{"formula": "GaBP2", "sg": "R3m", "case": "+3% uniaxial strain along [1-100], other dimensions held", "xc": "PBEsol+D3", "calculated min. direct gap [eV]": 1.064}
{"formula": "gamma-tellurium dioxide", "case": "+3% shear, axes [010] and [001]", "xc": "r2SCAN meta-GGA", "calculated min. direct gap [eV]": 3.666, "lab value": "unstrained TeO2 (alpha-TeO2 (paratellurite), P41212): smallest direct gap = 3.79 eV (powder, diffuse reflectance spectroscopy)"}
{"formula": "Cd₂SeTe", "sg": "I4̄2d, no. 122", "xc": "MS1", "calculated min. direct gap [eV]": 0.871}
{"formula": "NaLaPbSeTe₂", "sg": "Cmcm, no. 63", "xc": "CAM-B3LYP", "calculated min. direct gap [eV]": 4.595}
{"formula": "cubic perovskite strontium metasilicate", "case": "uniaxially strained by -2.4% along [110], zero transverse strain", "xc": "HSE06 hybrid DFT", "calculated min. direct gap [eV]": 5.594}
{"formula": "Zn₄Cd₂Se₃Te₃", "sg": "P3m1, no. 156", "xc": "r2SCAN+rVV10", "calculated min. direct gap [eV]": 0.495}
{"formula": "intermetallic Na₂LiBi", "sg": "P6₃/mmc, no. 194", "xc": "vdW-DF3-opt1", "remark": "doubtful: the gap is so narrow that the bands may be crossed or inverted", "calculated min. direct gap [eV]": 0.070}
{"formula": "Cu2ZnGeTe3S", "sg": "Cm", "case": "+3.6% uniaxial strain along [010]", "xc": "HSE06 hybrid DFT", "calculated min. direct gap [eV]": 0.548}
{"formula": "Rb2ZrF6", "sg": "Fm-3m", "xc": "HSE06 hybrid DFT", "calculated min. direct gap [eV]": 9.191}
{"formula": "BaSrZnAs2", "sg": "Cmc21", "case": "on the lattice of BaSrZnP2", "xc": "HSE06 hybrid DFT", "calculated min. direct gap [eV]": 1.212}
{"formula": "PbGe₂Si₅", "sg": "Cm, no. 8", "case": "keeping the Sn₂PbSi₅ lattice", "xc": "HSE06 hybrid DFT", "calculated min. direct gap [eV]": 0.387}
{"formula": "HgCd₃STe₃", "sg": "P3m1, no. 156", "case": "-1% [112̄0] uniaxial strain", "xc": "HSE06 hybrid DFT", "calculated min. direct gap [eV]": 0.331}